GGA-PBEsol gives B2 Co1 Fe1 (P21/m) a DOS within ~0.2 eV of EF of 0.666 states/eV per atom, a spin polarization around the Fermi energy of -66.43 % and a maximum local spin moment of 1.051 μ_B.

LDA (VWN) predicts that Ag has a DOS within ~0.2 eV of EF of 0.263 states/eV per atom and a ⟨vF⟩ of 14.19 10⁵ m/s.

LDA predicts that antiperovskite Ni3GaN (fixed Mn3GaN cell) has a DOS within ~0.2 eV of EF of 0.363 states/eV per atom and a maximum local spin moment of 0.000 μ_B.

vdW-DF-cx gives Cl8 Nb1 Sb1 (C2/m) (at 0.5 GPa) a DOS within ~0.2 eV of EF of 0.203 states/eV per atom.

GGA-PBE predicts that Li6CSe (P-6m2) (at 3 GPa) has a DOS within ~0.2 eV of EF of 0.105 states/eV per atom.

GGA-PBE predicts that Ge1 Ir3 Si3 Zr1 (Pm) has a DOS within ~0.2 eV of EF of 0.287 states/eV per atom.

As measured, Co1 La2 O6 Ti1 (P21/c) has an ordered moment of 2.88 μB (for Co, 1.5 K, neutron powder diffraction). GGA-PBEsol predicts that Co1 La2 O6 Ti1 (Fm-3m) (remark: not the ground state) has a DOS within ~0.2 eV of EF of 0.505 states/eV per atom, a spin polarization around the Fermi energy of -74.83 % and a maximum local spin moment of 2.461 μ_B.

GGA-PBE predicts that As1 In3 N1 P1 (P3m1) (under uniaxial strain of -0.75% in the [0001] direction) has a DOS within ~0.2 eV of EF of 0.124 states/eV per atom, an E(ε) − E(0) of 0.519 meV atom⁻¹ and a uniaxial stress σ (positive in tension) of -0.793 GPa.

GGA-PBEsol gives Cu1 Pt1 Sn2 (P-3m1) (+1.6% biaxial (0001) strain at constant perpendicular cell length) a DOS within ~0.2 eV of EF of 0.400 states/eV per atom, a ⟨vF⟩ of 8.633 10⁵ m/s and an average in-plane stress (σxx + σyy)/2 (tensile > 0) of 3.584 GPa.

TPSS gives C2 Hf4 N3 Ta1 (R-3m) (+1.6% isotropic strain within the (0001) plane) a DOS within ~0.2 eV of EF of 0.283 states/eV per atom.

optB88-vdW gives La2Pd2GaAs (Imm2) a DOS within ~0.2 eV of EF of 0.471 states/eV per atom.

GGA-PBE predicts that rocksalt ZrC (Fm-3m) has a DOS within ~0.2 eV of EF of 0.154 states/eV per atom, a ⟨vF⟩ of 5.577 10⁵ m/s, an orientationally averaged unscreened plasma frequency of 3.148 eV and an orientationally averaged ρλ figure of merit of 31.80 10⁻¹⁶ Ω m².

GGA-PBEsol gives a nanosheet of S4 Sn1 Ta1 (+1% in-plane biaxial strain) a DOS within ~0.2 eV of EF of 0.424 states/eV per atom, an E(ε) − E(0) of 1.980 meV atom⁻¹ and an average in-plane stress (tensile positive) of 0.806 N/m.

GGA-PBEsol predicts that Al1 Au1 Ni2 Sb2 (R3m) (-1.2% isotropic strain within the (0001) plane) has a DOS within ~0.2 eV of EF of 0.395 states/eV per atom, an E(ε) − E(0) of 1.985 meV atom⁻¹ and an average in-plane stress (σxx + σyy)/2 (tensile > 0) of -1.698 GPa.

GGA-PBEsol predicts that Ba1 Zn1 (Pm-3m) has a DOS within ~0.2 eV of EF of 0.732 states/eV per atom, a ⟨vF⟩ of 6.352 10⁵ m/s, an orientationally averaged unscreened plasma frequency of 5.079 eV and an orientationally averaged ρλ figure of merit of 12.94 10⁻¹⁶ Ω m².

LDA gives Bi1 O2 Sb1 Te2 (Cmmm) (at 6 GPa) a DOS within ~0.2 eV of EF of 0.329 states/eV per atom.